Simulation summary

| Crystal | Symmetry | System | experiment | Functional | Remark | V/N [A^3/atom] |
|---|---|---|---|---|---|---|
| K2SbTe4Y | P2/m, monoclinic | - | - | DFT (PBEsol) | - | 34.6 |
| cubic antiperovskite Ca3GeO | Pm-3m | - | volume = 21.14 Å³/atom (diffraction) | DFT (r2SCAN) | - | 20.8 |
| MgSSe2TeZn3 | Pm, monoclinic | - | - | DFT (r2SCAN) | - | 24.2 |
| AlGaIn4P2Sb4 | P1, triclinic | - | - | DFT-LDA | - | 28.6 |
| Ge4TaV | C2/m, monoclinic | - | - | optB88-vdW | - | 16.0 |
| KAgPtF6 | P312 | - | - | DFT-LDA | doubtful: it relaxed to a cell whose proportions differ from the given one's by over 8% | 15.8 |
| Cd2SeTe | P3m1, trigonal | - | - | hybrid DFT (HSE06) | - | 32.1 |
| As5GaIn4 | I-4, tetragonal | - | - | DFT (PBEsol) | - | 27.0 |
| Na3S3SeTa | Cm, monoclinic | - | - | hybrid DFT (HSE06) | - | 29.4 |
| CdNa2S3SeSn | P1, triclinic | - | - | DFT (r2SCAN) | - | 27.6 |
| PbS2 | Fd-3m, cubic | - | - | DFT (r2SCAN) | - | 26.4 |
| Ga2MgSrZn | I-4m2, tetragonal | - | - | PET-OMat-S (machine-learned potential) | - | 22.6 |
| AuCsMgTe2 | Cmme, orthorhombic | under biaxial strain of -3% in the (010) plane | - | SevenNet-0 (machine-learned potential) | - | 37.4 |
| Ba3MgO | Pm-3m | - | - | DFT (r2SCAN) | - | 35.0 |
| HfZr2S2Se4 | P3m1 | at 3 GPa | - | r2SCAN+D3(BJ) | - | 22.8 |
| Cl6LiRbSn | P312, trigonal | under 4 GPa pressure | - | DFT (PBEsol) | - | 24.5 |